DFT results

crystal	space group	system	expt.	theory	result
cubic Co3PbN	Pm-3m	-	-	r2SCAN meta-GGA	magnetic moment 0.8 μB per atom
tetragonal Fe5Co2MnNi2	P4/mmm	-	-	PET-OMat-S (machine-learned potential)	volume 11 Å³ per atom
trigonal SiSe2 (silicon diselenide)	P-3m1	-	SiSe2 (Ibam): formation enthalpy = -180 kJ/mol, or -0.61 eV/atom (298 K, thermochemical tables)	rev-vdW-DF2	formation energy -0.3 eV per atom
tetragonal Sr2TiSnO6	I4/m	ε_[001] = +0.8%, uniaxial	-	DFT (PBEsol)	lattice constant a 5.571 Å; lattice constant c 8.094 Å; density 5.787 g/cm³; mean distance to the nearest neighbour 2.094 Å; shortest distance from Sn to its first shell of neighbours 2.051 Å; longest distance from Sn to its first shell of neighbours 2.072 Å